Simulation summary

PbSi5C3Ge3 (Cm, No. 8) by r²SCAN => mean distance d_avg of the 4 nearest atoms from the Pb site 2.777 angstrom
CuSb2Au (Cmmm, No. 65) by GGA-PBEsol => DOS near E_F (about ±0.2 eV) 0.394 states/eV per atom
Zn2AgBiO4 (Pmc21, No. 26), +3% equibiaxial strain in (001) by PET-OMAD-S (machine-learned potential) => total energy per atom referenced to zero strain 12.49 meV/atom, direction-averaged in-plane stress σ_ip (positive for tension) 4.631 GPa
WMoGeSi3 (Amm2) by GGA-PBEsol (remark: doubtful) => DOS near E_F (about ±0.2 eV) 0.105 states/eV per atom
Al2InGa3As6 (P31m, No. 157), +1.6% equibiaxial strain in (0001) by HSE06@PBE => calculated E_gap 0.95 eV
KMnSb (P4/nmm) by r²SCAN => magnetic moment 0.00 μ_B/atom
RuIr2NbO8 (Cmm2, No. 35) by DFT-LDA => magnetic moment 0.00 μ_B/atom
BiNbSe4 (P2/m), +4.5% biaxial strain in the (100) plane by DFT-LDA => DOS near E_F (about ±0.2 eV) 0.238 states/eV per atom
Sn2GeSi (P-4m2, No. 115), at p = 1.5 GPa by HSE => calculated E_g^dir 0.846 eV
K4PbO4 (P-1), at 0.5 GPa by GGA-PBE => calculated E_g^dir 1.782 eV
WMoSe4 (P-6m2, No. 187) by GW (G₀W₀@PBE) (remark: doubtful) => calculated E_gap 1.01 eV; vs experiment: Mo0.5W0.5Se2 (monolayer, P63/mmc): optical gap 1.65 eV (monolayer, 12 K, photoluminescence)
GeSe2 (Ibam), on the lattice of SiSe2 by PBE+D3(BJ) => mean nearest-neighbour (NN) spacing 2.382 angstrom, mean distance d_avg of the 4 nearest atoms from the Ge site 2.382 angstrom
CuAl2-type Zr2Ni by SevenNet-0 (machine-learned potential) => cell volume per atom 18.6 Å3/atom; vs experiment: volume 18.47 Å³/atom (diffraction)
Bi2AuCuS4 (Pm), -0.75% biaxial strain in the (001) plane by MACE-MPA-0 (machine-learned potential) => cell volume per atom 23.3 Å3/atom
rocksalt titanium nitride, +3% equibiaxial strain in (110) by MACE-MPA-0 (machine-learned potential) => cell volume per atom 9.9 Å3/atom; vs experiment: unstrained TiN (Fm-3m): volume 9.49 Å³/atom (diffraction)
TiAl3-type Pd3In (I4/mmm, No. 139), initial space group I4/mmm, form 2 by GGA-PBE (remark: doubtful: it includes the strain energy of another functional's geometry) => E_f -0.41 eV/atom
A15 trichromium silicide, +1% equibiaxial strain in (110) by r²SCAN => ρ_calc 6.742 g/cc, mean nearest-neighbour (NN) spacing 2.307 angstrom, distance from chromium to the closest atom in its first coordination shell 2.240 angstrom, maximum first-shell bond length around chromium 2.765 angstrom, lattice strain Δd/d_0 of the (110) planes -0.643 %; vs experiment: unstrained Cr3Si (A15, Pm-3n): density 6430 kg/m³
YVO3 (Pnma, No. 62), initial structure: P21/c by PET-OMat-S (machine-learned potential) => energy relative to the Pnma phase 0.14 meV/atom
ScGe2SbSe5 (P3m1, No. 156), uniaxial strain ε = -1.5% along [1-100] by rev-vdW-DF2 => cell volume per atom 24.0 Å3/atom
Ti3SiO8 (P2/m) by GGA-PBE => effective mass of electrons 0.98 m_0
Hf3ZrO8 (Amm2, No. 38) by r²SCAN => cell volume per atom 11.0 Å3/atom
Cs3TaO8 (I-42m, No. 121), +3% biaxial (110) strain at constant perpendicular cell length by r²SCAN => effective mass of electrons 1.12 m_0
InGaAl2O6 (R3, No. 146), -1.2% equibiaxial strain in (10-10) by HSE06@PBE => calculated E_gap 5.09 eV
HfZrCl8 (P2, No. 3) by PET-OMAD-S+D3(BJ) (machine-learned potential) => E_f -1.92 eV/atom
CuGaI4 (I-4, No. 82), +2.25% equibiaxial strain in (001) by HSEsol => calculated E_g^dir 2.927 eV
LuRu3B2 (P6/mmm), -3% biaxial strain in the (0001) plane by r²SCAN => DOS near E_F (about ±0.2 eV) 0.579 states/eV per atom, total energy per atom referenced to zero strain 38.66 meV/atom, direction-averaged in-plane stress σ_ip (positive for tension) -16.43 GPa
In4Al2As3Sb3 (P3m1, No. 156) by GGA-PBEsol => E_f -0.14 eV/atom
willemite-II silicon nitride (I-43d, No. 220), -1.5% equibiaxial strain in (001) by r²SCAN => ⟨ε_∞⟩ 4.375; vs experiment: unstrained Si3N4 (P63/m): electronic permittivity 4
Pb3P2As4I4 (P3m1, No. 156) by GGA-PBE => cell volume per atom 40.6 Å3/atom
CsKClI (R3m, No. 160) by PET-MAD-S 1.6 (machine-learned potential) => Voigt–Reuss–Hill shear modulus 6.82 GPa, aggregate Young's modulus Y (VRH) 17.49 GPa, C11 20.74 GPa, C12 7.52 GPa, C13 10.93 GPa, C33 21.38 GPa
Ge2BiSc3Te8 (Pm) by GGA-PBEsol => E_f -0.45 eV/atom
TaWMoAs3 (P-6m2, No. 187) by PET-OMAD-S (machine-learned potential) => bulk elastic modulus 190 GPa